Simulation summary

Formula & Space group & Case & Theory & Remark & Result & measured \\
\hline
HfRe2 & P63/mmc & +1.5% biaxial strain in the (0001) plane & rev-vdW-DF2 & - & volume per atom 17.3 Å³/atom & - \\
W2MoN3 & Amm2 & ε_biax = -1% in the (001) plane & r2SCAN meta-GGA & - & volume per atom 10.1 Å³/atom & - \\
Nb3V3S8 & Pm & - & DFT (PBEsol) & - & density of states N(E) averaged over approximately E_F ± 0.4 eV 0.486 states/eV per atom & - \\
Ge2BiSbTe5 & P1 & P1 order with 44% unlike pairs & PET-OMat-S (machine-learned potential) & - & relative energy E_rel (reference: Cm ordering) -1.522 meV per atom & - \\
BaCuTeF & P4/nmm & - & DFT (PBEsol) & without LO-TO splitting & highest-frequency Γ mode without LO–TO splitting 245 1/cm & - \\
Sr2MnCoO6 & Fm-3m & - & DFT (PBE) & - & ΔE_f -1.92 eV/atom & - \\
zirconium carbosulfide MAX phase & - & - & SevenNet-0 (machine-learned potential) & - & volume per atom 15.6 Å³/atom & volume = 15.12 Å³/atom (diffraction) \\
ReSSe & P-6m2 & - & PBE+D3(BJ) & - & density of states N(E) averaged over approximately E_F ± 0.2 eV 0.848 states/eV per atom & - \\
HfSSe & - & nanosheet, uniaxially strained by -1.6% along a shortest lattice vector & SCAN & - & CBM depth below vacuum 5.05 eV & - \\
Cr3PtSeTe3 & P3m1 & - & DFT (PBE) & - & density of states N(E) averaged over approximately E_F ± 0.2 eV 0.575 states/eV per atom; spin polarisation near the Fermi level 45.12 %; highest spin magnetic moment among all atomic sites 3.055 Bohr magnetons & - \\
Mn4CdO8 & R-3m & - & PBE+U & - & ΔE_f -1.79 eV/atom & - \\
Cd8S5Se3 & Pm & +1% uniaxial strain along [001] & DFT-LDA & - & calculated energy gap 0.66 eV & - \\
Sn2Cd2SeTe3 & Pmm2 & - & DFT (PBEsol) & - & density of states N(E) averaged over approximately E_F ± 0.2 eV 0.203 states/eV per atom & - \\
MoCrSe6 & Pm & external pressure of 3 GPa & rVV10 & - & volume per atom 25.4 Å³/atom & - \\
LiFe2CuO6 & R32 & with the lattice vectors of LiOs2CuO6 & DFT (PBE) & - & calculated energy gap 0.00 eV & - \\
lead zirconate & Amm2 & - & DFT (PBEsol) & - & unit-cell edge length a 4.118 Å; b lattice parameter 5.864 Å; c-axis lattice parameter 5.995 Å; volumetric mass density 7.947 g/cm^3; average nearest-neighbor distance 2.097 Å; shortest interatomic distance involving Pb 2.356 Å & a = 4.134, b = 5.89, c = 5.897 Å (diffraction, on the paper's own axes); PbZrO3 (Pbam): density = 8.3 g/cm³ \\
GeSnC & P3m1 & - & PET-MAD-S 1.6 (machine-learned potential) & - & volume per atom 21.0 Å³/atom & - \\
ScSr2VO6 & P4/mmm & - & WC & - & density of states N(E) averaged over approximately E_F ± 0.2 eV 0.109 states/eV per atom & - \\
zirconium tetrachloride & P2/c & - & PBE+D3(BJ) & - & volume per atom 27.2 Å³/atom & volume = 27.82 Å³/atom (diffraction) \\
AgNbS3 & R3c & - & HSE06@PBE & - & calculated energy gap 1.09 eV & - \\
Ti7V & P-6m2 & ε_biax = -1% in the (0001) plane & MEAM (force field) & - & elastic strain energy 2.255 meV per atom; mean in-plane stress σ_∥ (positive = tensile) -2.115 GPa & - \\
GeSiO4 & C2221 & ε_biax = +0.5% in the (010) plane & DFT (PBEsol) & - & maximum distance from Si to its first-shell neighbors 1.630 Å; strain along the (010) plane normal -0.125 % & - \\
RbLi2MnO3 & Pmmn & - & r2SCAN meta-GGA & - & total magnetic moment per atom 0.57 μ_B/atom & - \\
TiMoCN & P3m1 & +1% axial strain along [1-100] at fixed cross-section & AM05 & - & density of states N(E) averaged over approximately E_F ± 0.2 eV 0.362 states/eV per atom; elastic strain energy 1.746 meV per atom; uniaxial stress (+ tensile, − compressive) 5.319 GPa & - \\